Simulation summary

Cs2HgSe2 in Pbam, on the r2SCAN+rVV10 structure | evGW0 | computed lowest direct bandgap: 4.02 eV; vs observed: band gap 2.9 eV (powder, diffuse reflectance)